Calculated properties

Ni3AuC (R-3m) by optPBE-vdW → calculated bandgap energy 0.00 eV
Mg4La2PtCu (Amm2), (010) surface, 6.5 Å film by r²SCAN+SOC → average DOS within approximately ±0.2 eV of the Fermi level 0.630 states/eV per atom
Ti3VB4 (Cm) by GGA-PBEsol (remark: doubtful: it relaxed to a cell whose proportions differ from the given one's by over 8%) → average DOS within approximately ±0.4 eV of the Fermi level 0.488 states/eV per atom, formation energy referenced to the Cmcm phases of VB and TiB 7.134 meV/atom
Tl2CdGeS4 (I-42m) by HSE → calculated lowest direct band-gap energy E_dir 1.592 eV
CdMg4O5 (I-4) by r²SCAN (remark: doubtful) → hole effective mass m_h* harmonically averaged over directions 3.872 m_0
V11Pt (Immm) by GGA-PBEsol → incompressibility 212 GPa
scheelite-type KTcO4 (I41/a), (001) surface, 12.6 Å film by LDA (remark: doubtful: it includes the strain energy of another functional's geometry) → surface energy σ 0.30 J m⁻²
V3Mo2Rh (P4/mmm), (110) surface, 4.3 Å film by r²SCAN+SOC (remark: doubtful: it includes the strain energy of another functional's geometry) → surface energy σ 2.68 J m⁻²
CaPtAl (P-62m) by GGA-PBEsol → V/N 19.3 A^3/atom; vs measured: CaPtAl (Pnma): volume 19.82 Å³/atom (293 K, diffraction)
Pd3Zn2O8 (C2/m) by HSE → calculated bandgap energy 2.49 eV
Ti6NiAl2 (P-62m), neutral Ti vacancy defect (13-fold site), 27-atom cell by r²SCAN → average outward displacement of the defect's nearest neighbors -0.005 Å, maximum displacement of a host atom from its unrelaxed position 0.167 Å
NiGe4 (P4/nbm) by HSE → calculated bandgap energy 0.00 eV
Zn7Se5Te2 (R3m), Cl dopant on a Se site (site 2 of 5), 1 in 15 by r²SCAN → unit cell dimension a 4.124 Å, c lattice constant 70.29 Å, mean dopant-site bond length (CN = 4) 2.630 Å, relative change in volume per atom 1.190 %
Cu6BiAsTe8 (Amm2) by r²SCAN → average DOS within approximately ±0.4 eV of the Fermi level 0.464 states/eV per atom, formation energy referenced to the I-42m phases of Cu3AsTe4 and Cu3BiTe4 6.868 meV/atom
MgHfO3 (R-3) by LDA (remark: doubtful: it includes the strain energy of another functional's geometry) → heat of formation -3.58 eV/atom
ZrCo3Ni3Si6 (Cmm2) by GGA-PBEsol → average DOS within approximately ±0.4 eV of the Fermi level 0.671 states/eV per atom, DOS spin polarization near E_F 1.24 %, largest on-site spin moment 0.111 Bohr magnetons, formation energy referenced to the P6/mmm phases of ZrCo6Si6 and ZrNi6Si6 8.348 meV/atom
Ta2Pt4Ni3(001) surface (C2/m), 15.1 Å film by r²SCAN → surface energy σ 2.56 J m⁻²
NbW2S3Te3 (Cm) by r²SCAN+D3(BJ)-ATM → V/N 23.0 A^3/atom
MnFeB3(001) surface (Cmcm), 7.4 Å film by HSE → average DOS within approximately ±0.2 eV of the Fermi level 0.194 states/eV per atom, DOS spin polarization near E_F 8.34 %, largest on-site spin moment 3.381 Bohr magnetons
Mg5TiIr6(001) surface (Immm), 19.5 Å film by HISS → calculated bandgap energy 0.00 eV
Co2AlSi2 (P-3m1), Li dopant on an Al site, 11.1% Li by r²SCAN → average DOS within approximately ±0.4 eV of the Fermi level 0.393 states/eV per atom
Au5Ag6In3 (P3m1) by r²SCAN → average DOS within approximately ±0.4 eV of the Fermi level 0.280 states/eV per atom
Ni6InSn (P4/mmm), Fe dopant on a Ni site (next to 2 In, 8 Ni and 2 Sn), 1 in 24 by GGA-PBEsol → unit cell dimension a 3.678 Å, c lattice constant 7.399 Å, mean dopant-site bond length (CN = 12) 2.606 Å, relative change in volume per atom 0.451 %
Li2MnTeO6 (C2), neutral Te-on-Li antisite (6-fold site), 30-atom cell, from the pure elements by mBEEF (remark: doubtful: it includes the strain energy of another functional's geometry) → defect formation energy 6.24 eV